According to rVV10, In2ZnGeO6 in P-3m1 (remark: without LO-TO splitting) has a highest optical phonon frequency at Γ of 623 cm^-1.
According to PBEsol, ZnYSbO in P4/nmm (remark: without LO-TO splitting) has a highest optical phonon frequency at Γ of 462 cm^-1.
At the vdW-DF3-opt2 level, CsCuC2 in P4/mmm (remark: without LO-TO splitting) shows a highest optical phonon frequency at Γ of 1961 cm^-1. Measurements on CsCuC2 (P42/mmc) find a highest zone-centre phonon of 1945 cm⁻¹ (powder, Raman).
At the MACE-MPA-0 (machine-learned potential) level, SnIn2Au2Sb in P-4m2 (remark: without LO-TO splitting) shows a highest optical phonon frequency at Γ of 126 cm^-1.
At the PET-MAD-S 1.6 (machine-learned potential) level, NbCu3S3Se in R3m (remark: without LO-TO splitting) shows a highest optical phonon frequency at Γ of 424 cm^-1.
At the PBEsol level, HgCs4P2 in R-3m (remark: without LO-TO splitting) shows a highest optical phonon frequency at Γ of 321 cm^-1.
According to PET-MAD-S 1.6+D3(BJ) (machine-learned potential), SrOBr in C2/m (at 1.5 GPa) (remark: without LO-TO splitting) has a highest optical phonon frequency at Γ of 877 cm^-1.
According to PET-OMat-S (machine-learned potential), Ni3La2Ge in R-3m (remark: without LO-TO splitting) has a highest optical phonon frequency at Γ of 198 cm^-1.
At the PET-OMat-S (machine-learned potential) level, Co2SnGe2 in P-3m1 (remark: without LO-TO splitting) shows a highest optical phonon frequency at Γ of 309 cm^-1.
According to PET-MAD-S 1.6 (machine-learned potential), Hg3CdTe4 in P-4m2 (remark: without LO-TO splitting) has a highest optical phonon frequency at Γ of 142 cm^-1.
According to PBEsol, AuPdBa2P2 in P-6m2 (at a pressure of 6 GPa) (remark: without LO-TO splitting) has a highest optical phonon frequency at Γ of 303 cm^-1.
According to r2SCAN, Zr3CuAu2Ga3Sn3 in P-1 (-3% biaxial strain in the (010) plane, other dimensions held) (remark: without LO-TO splitting) has a highest optical phonon frequency at Γ of 250 cm^-1.
According to SevenNet-l3i5 (machine-learned potential), NbNi6Si in P-6m2 (remark: without LO-TO splitting) has a highest optical phonon frequency at Γ of 309 cm^-1.
At the HSEsol level, Al4AsS3 in I4/mmm (remark: without LO-TO splitting) shows a highest optical phonon frequency at Γ of 295 cm^-1.
According to r2SCAN, Zn3CdMg2O6 in P3m1 (remark: without LO-TO splitting) has a highest optical phonon frequency at Γ of 632 cm^-1.
At the MACE-MPA-0 (machine-learned potential) level, GeSi7C2 in R3m (at a pressure of 2 GPa) (remark: without LO-TO splitting) shows a highest optical phonon frequency at Γ of 641 cm^-1.
According to HSE06, AgTiZr in I4mm (uniaxial strain ∥ [100]: +2%, transverse dimensions constant) (remark: without LO-TO splitting) has a highest optical phonon frequency at Γ of 254 cm^-1.
At the PET-OMAD-S (machine-learned potential) level, In6P3AsSb2 in P3m1 (remark: without LO-TO splitting) shows a highest optical phonon frequency at Γ of 311 cm^-1.
At the PBEsol level, Ba2HfSe4 in I4/mmm (remark: without LO-TO splitting) shows a highest optical phonon frequency at Γ of 243 cm^-1.
At the PET-OMAD-S (machine-learned potential) level, AgPt2Sc in P4/mmm (remark: without LO-TO splitting) shows a highest optical phonon frequency at Γ of 248 cm^-1.
At the vdW-DF3-opt1 level, MgCsBr3 in P63/mmc (in the CsMgI3 lattice) (remark: without LO-TO splitting) shows a highest optical phonon frequency at Γ of 283 cm^-1.
According to PET-MAD-S 1.6 (machine-learned potential), Zn3Hg2S2Te3 in Imm2 (-2% [100] uniaxial strain) (remark: without LO-TO splitting) has a highest optical phonon frequency at Γ of 277 cm^-1.
According to vdW-DF2, CoSiN2 in P63/mmc (remark: without LO-TO splitting) has a highest optical phonon frequency at Γ of 823 cm^-1.
According to HSE06, In3Ga4P6As in R3m (+3% biaxial strain in the (0001) plane) (remark: without LO-TO splitting) has a highest optical phonon frequency at Γ of 377 cm^-1.
At the HSE06+D3(BJ) level, Ga2Sb2Te5Se in Cm (remark: without LO-TO splitting) shows a highest optical phonon frequency at Γ of 267 cm^-1.
According to r2SCAN, InTlS in Cmcm (biaxially strained by -0.8% in the (001) plane) (remark: without LO-TO splitting) has a highest optical phonon frequency at Γ of 222 cm^-1.
According to PBEsol, Hg2NiCo in P4/mmm (remark: not the ground state; doubtful: it relaxed to a cell whose proportions differ from the given one's by over 8%; without LO-TO splitting) has a highest optical phonon frequency at Γ of 193 cm^-1.
At the r2SCAN level, NbLi3O4 in I4/mmm ((110) biaxial strain, ε∥ = +1.5%, ε⊥ = 0) (remark: without LO-TO splitting) shows a highest optical phonon frequency at Γ of 694 cm^-1.
At the SevenNet-l3i5 (machine-learned potential) level, SnGaCu in F-43m (remark: without LO-TO splitting) shows a highest optical phonon frequency at Γ of 131 cm^-1.
At the MACE-MPA-0 (machine-learned potential) level, IrLiS2 in R-3m (remark: without LO-TO splitting) shows a highest optical phonon frequency at Γ of 337 cm^-1.
At the PBEsol level, ZnAg2SiO4 in Pc (biaxially strained by +3% in the (001) plane) (remark: without LO-TO splitting) shows a highest optical phonon frequency at Γ of 887 cm^-1.
At the r2SCAN level, AgSn2 in Fm-3m (on the lattice of CuSn2) (remark: without LO-TO splitting) shows a highest optical phonon frequency at Γ of 155 cm^-1.